{"compound": "CaScLi2Ga2", "space_group": "P-3m1", "method": "BEEF-vdW", "remark": "doubtful: the pseudopotential, basis or grid may have caused an error; without LO-TO splitting", "highest-frequency Γ mode without LO–TO splitting [cm-1]": 424}
{"compound": "InGaAsP", "space_group": "P4̄m2, no. 115", "system": "+1.5% [001] uniaxial strain", "method": "DFT-r2SCAN", "minimum optical phonon frequency ω_min at the Γ point (imaginary modes negative) [cm-1]": 52.37}
{"compound": "Zr₂S₂SeTe", "space_group": "P3m1, no. 156", "method": "BEEF-vdW", "cell volume per atom [Å^3/atom]": 27.5}
{"compound": "cinnabar (HgS)", "system": "+3% biaxial strain parallel to (0001)", "method": "rev-vdW-DF2", "cell volume per atom [Å^3/atom]": 25.6, "expt.": "unstrained HgS (P3221): volume 23.55 Å³/atom (diffraction)"}
{"compound": "Sr2CaZn3", "space_group": "P4/mmm", "method": "DFT-PBEsol", "bulk modulus [GPa]": 31}
{"compound": "HgHBr", "space_group": "P1, no. 1", "method": "rVV10", "calculated electronic band gap [eV]": 1.61}
{"compound": "Cd₂Ni₃Si", "space_group": "R3̄m, no. 166", "method": "r2SCAN+rVV10", "cell volume per atom [Å^3/atom]": 13.4}
{"compound": "Ba3PtO4", "space_group": "I4/mmm", "system": "-0.5% biaxial strain in the (001) plane", "method": "DFT-HSE06", "remark": "without LO-TO splitting", "highest-frequency Γ mode without LO–TO splitting [cm-1]": 654}